Calculated properties

Within r²SCAN+rVV10, CoNi₄Pt₅ [P4/mmm, #123] is found to have a calculated band gap of 0.00 eV. Au₂Ga₂Sr [P4/nmm, #129] (at 2 gigapascals) was studied in HSEsol+SOC, where its calculated band gap equals 0.00 eV. CrO₆Zn₃ [R3, #146] was studied in r2SCAN, where its calculated band gap equals 0.56 eV. Within AM05, B₃InN₃P [Amm2, #38] is found to have a calculated band gap of 0.00 eV. CoGe₂Ir [P2₁, #4] (-0.8% uniaxial deformation along [001]) was studied in mBEEF, where its calculated band gap equals 0.00 eV. Mg₄RbSb₃ [P4/mmm, #123] was studied in QSGW, where its calculated band gap equals 1.57 eV. Within PBEsol, cubic BaO₃Ti (-2.4% (001) biaxial strain) is found to have a calculated band gap of 1.75 eV. As measured, unstrained BaO3Ti (Pm-3m) has a band gap of 3.41 eV (thermal gap from high-temperature equilibrium conductivity (above 600 C), conductivity minimum vs PO2). Within HSE06+D3, SiTe₃Y [P-31m, #162] is found to have a calculated band gap of 1.53 eV. Ca₂O₈SnTi₂ [C2/m, #12] (+3% [001] uniaxial strain, lateral dimensions fixed) was studied in DD-RSH-CAM, where its calculated band gap equals 6.39 eV. Within HSE06, LaMnO3 [C2/m] (remark: not the ground state) is found to have a calculated band gap of 2.39 eV. In the lab, LaMnO3 (orthorhombic perovskite, Pnma) shows a band gap of 1.3 eV. Within r²SCAN+D3(BJ), AlB₇N₈ [Imm2, #44] is found to have a calculated band gap of 2.66 eV. Within HSEsol, B11 TiAu [P4/nmm] (+1.6% uniaxial strain along [001]) is found to have a calculated band gap of 0.00 eV.